PET-OMat-S (machine-learned potential) predicts that 9R-zinc sulfide in R3m has an E_f of -0.82 eV atom⁻¹. Experiment gives ZnS (F-43m) a formation enthalpy of -206.1 kJ/mol, or -1.068 eV/atom.
rev-vdW-DF2 predicts that a sheet of GeBi2S2Te2 in R3m (1 layer) has an E_f of -0.25 eV atom⁻¹.